First-principles data

Compound, Symmetry, Functional, V/N [A^3/atom], experiment
monoclinic Cs2Zn3SnP4, Cm, r2SCAN+rVV10, 24.9, -
ZnTe, F-43m, DFT-HSE06, 29.0, volume = 28.22 Å³/atom (diffraction)